Simulation summary

With rev-vdW-DF2, we obtain for I1 In1 P1 Sc1 (P4mm, No. 99) (at 4.5 GPa) a volume of 23 Å³/atom.

Calculations on La2CoAlO6 (P4/mmm) with PET-OMat-S (machine-learned potential) yield a volume of 11 Å³/atom.

With DFT-PBEsol, we obtain for yttrium monoaluminate (YAlO₃) (R32, No. 155) (-1% uniaxial strain along [0001]) a volume of 11 Å³/atom. Measurements on unstrained YAlO3 (P63/mmc) find a volume of 12.34 Å³/atom (diffraction).

With DFT (LDA), we obtain for Hf3TiO8 (Cmmm) a volume of 10 Å³/atom.

With PET-OMAD-S (machine-learned potential), we obtain for C2 Ge1 Ti3 (P6₃/mmc, No. 194) (+2.4% biaxial strain in the (0001) plane) a volume of 12 Å³/atom.

Calculations on Ge2 Ni1 Pt1 (Pmc2₁, No. 26) (+0.5% uniaxial strain along [100]) with DFT-PBE yield a volume of 15 Å³/atom.

Calculations on rock-salt hafnium monocarbide with PW91 yield a volume of 13 Å³/atom.

With DFT-PBE, we obtain for KMnP (P4/nmm) (at 4 GPa) (remark: not the ground state) a volume of 19 Å³/atom. When KMnP (P4/nmm) at ambient pressure is measured, the volume is 23.36 Å³/atom (diffraction).

With DFT-PBEsol, we obtain for Ga8P5Bi2Sb (R3m) a volume of 24 Å³/atom.

Calculations on O9 Pb3 Ti2 Zr1 (P4mm, No. 99) (+2% biaxial strain in the (001) plane) with SevenNet-l3i5 (machine-learned potential) (remark: doubtful: it relaxed to a cell whose proportions differ from the given one's by over 8%) yield a volume of 14 Å³/atom.

Calculations on Co2 Fe5 Ni2 Pd1 (P4/mmm, No. 123) (+0.75% uniaxial strain along [001]) with DFT-PBE yield a volume of 12 Å³/atom.

Calculations on MnPd (R-3m) with DFT-PBE (remark: not the ground state) yield a volume of 15 Å³/atom. Measurements on MnPd (P4/mmm) find a volume of 14.84 Å³/atom (diffraction).

Calculations on C2 Si1 Zr1 (P3m1, No. 156) (at 3 GPa) with DFT-PBEsol yield a volume of 13 Å³/atom.

Calculations on fcc lanthanum metal with MACE-MPA-0 (machine-learned potential) yield a volume of 37 Å³/atom. In experiments on it, the volume is 37.03 Å³/atom (diffraction).

With PET-OMat-S (machine-learned potential), we obtain for F6 Fe2 Li1 Na1 (Amm2, No. 38) (+1% uniaxial strain along [001]) (remark: doubtful: it relaxed to a cell whose proportions differ from the given one's by over 8%) a volume of 12 Å³/atom.

Calculations on ordered Ge₀.₂₅Si₀.₇₅O₂ (C2/m, No. 12) (-0.75% biaxial strain in the (100) plane) with DFT-PBEsol yield a volume of 8 Å³/atom.

With MACE-MPA-0+D3(BJ) (machine-learned potential), we obtain for Cs1 Cu1 H2 O2 (C2, No. 5) a volume of 18 Å³/atom.

Calculations on Cd1 O6 Zn5 (Cm, No. 8) with PET-OMAD-S (machine-learned potential) yield a volume of 12 Å³/atom.

Calculations on Ba3 Hf1 O9 Pb2 (P4/mmm, No. 123) with DFT-PBE yield a volume of 16 Å³/atom.

Calculations on C1 Ge5 Pb2 Si4 (P3m1, No. 156) with PET-OMat-S (machine-learned potential) yield a volume of 23 Å³/atom.

With DFT-PBEsol, we obtain for Ag1 Co1 Mo6 (Pm3̄, No. 200) a volume of 15 Å³/atom.

With DFT-PBEsol, we obtain for Al8 Lu1 Mn4 (I4/mmm, No. 139) (at 4 GPa) a volume of 14 Å³/atom.

Calculations on La4Y2O9 (C2/m) (at 15 GPa) with DFT-PBE yield a volume of 14 Å³/atom.

With DFT (r2SCAN), we obtain for C2 N4 Nb5 Ta1 (C2/m, No. 12) (-0.8% biaxial strain in the (010) plane) a volume of 11 Å³/atom.

With SevenNet-l3i5 (machine-learned potential), we obtain for Cd4 Mn2 Se3 Te3 (Pm, No. 6) a volume of 31 Å³/atom.

With PBE+D3(BJ), we obtain for CdI2-type nickel(IV) oxide (+1.5% biaxial strain in the (0001) plane) a volume of 10 Å³/atom.

Calculations on Nb3Te4 (P63/m) with DFT (r2SCAN) yield a volume of 26 Å³/atom. Experiment gives it a volume of 25.69 Å³/atom (diffraction).

With r2SCAN+D3(BJ), we obtain for ordered Sb₂S₁.₅Se₁.₅ (Pm, No. 6) a volume of 26 Å³/atom.

With PET-OMAD-S (machine-learned potential), we obtain for Ag3AsSe3 (R3c) (+1.5% biaxial strain in the (0001) plane) a volume of 22 Å³/atom. In the lab, unstrained Ag3AsSe3 (R3c) shows a volume of 23.06 Å³/atom (diffraction).

Calculations on L12 Ni₃Ge with DFT-PBEsol yield a volume of 11 Å³/atom.

With DFT-PBE, we obtain for Al1 Bi2 Lu1 O6 (P4/mmm, No. 123) a volume of 13 Å³/atom.

With CHGNet 0.3.0 (machine-learned potential), we obtain for Ba2 O6 Ru1 Ti1 (P4/mmm, No. 123) a volume of 13 Å³/atom.